DFT results

PbSnS2 [P4mm]; LDA; atomic volume: 23 Å^3/atom
antiperovskite Fe3GaN [Pm-3m]; PBE; spin polarisation near the Fermi level: -11.82 %; largest local spin magnetic moment μ_spin: 1.816 μB
Pt4S3Se5 [P3m1], P3m1 order with 12% unlike pairs; PET-OMat-S (machine-learned potential) (remark: doubtful: it includes the strain energy of another functional's geometry); relative energy vs. the P3m1 ordering with 25% heteroatomic pairs: 0.503 meV/atom
ordered Hg0.5Zn0.5S [P3m1], biaxially strained by -1% in the (0001) plane; LDA; atomic volume: 21 Å^3/atom
lithium fluoride, ε_biax = +1% in the (001) plane, all other strains zero; PBE; lowest optical phonon frequency at Γ (imaginary shown as negative): 244.2 cm-1; ε_∞ (isotropic average): 2.039; n_avg (long-wavelength limit, mean over directions): 1.428; extraordinary minus ordinary refractive index: 0.000; vs experiment: unstrained LiF (Fm-3m): electronic permittivity 1.9 (table mostly at 300 K), refractive index 1.392 (single crystal, average index)
Sc2Ga2AlN5 [R3m]; SCAN; calculated band gap: 1.1 eV
ordered Al0.5Ga0.5As [Ima2]; PW91 (remark: doubtful: it includes the strain energy of another functional's geometry); ΔE relative to the P-4m2 configuration: -0.443 meV/atom
InCuOTe [Pmm2]; HSE06; calculated band gap: 0.0 eV
ordered Ge0.875Sn0.125 [P3m1]; MACE-MPA-0 (machine-learned potential); elastic modulus C44: 30.29 GPa
TiMoN2 [P-6]; r2SCAN; density of states within about 0.4 eV of the Fermi energy: 0.282 states/eV per atom
VWS2Se2, 2D sheet; PBE; density of states within about 0.2 eV of the Fermi energy: 0.627 states/eV per atom
ordered NbAs0.5P0.5 [Imm2]; PET-MAD-S 1.6 (machine-learned potential); atomic volume: 17 Å^3/atom
2H-WSSe, biaxially strained by +1% in the (0001) plane; PBE+D3(BJ) (remark: without LO-TO splitting); ω_max(Γ): 412 cm-1; vs experiment: WSSe (Janus 2H-type monolayer, P3m1): highest zone-centre phonon 420 cm⁻¹ (monolayer, 298 K, Raman)
ordered In0.75Ga0.25S, 2D sheet, in-plane strain: -1%, biaxial; PBE+D3 (remark: doubtful); conduction band minimum below the vacuum level: 4.2 eV
KAgBr3 [R3c]; PBE; density of states within about 0.2 eV of the Fermi energy: 0.331 states/eV per atom
BaSrRu2O6 [Amm2], under uniaxial strain of +1% in the [100] direction; PBE; maximum first-shell Sr–neighbour separation r_max: 2.645 angstrom; average lateral strain: -0.331 %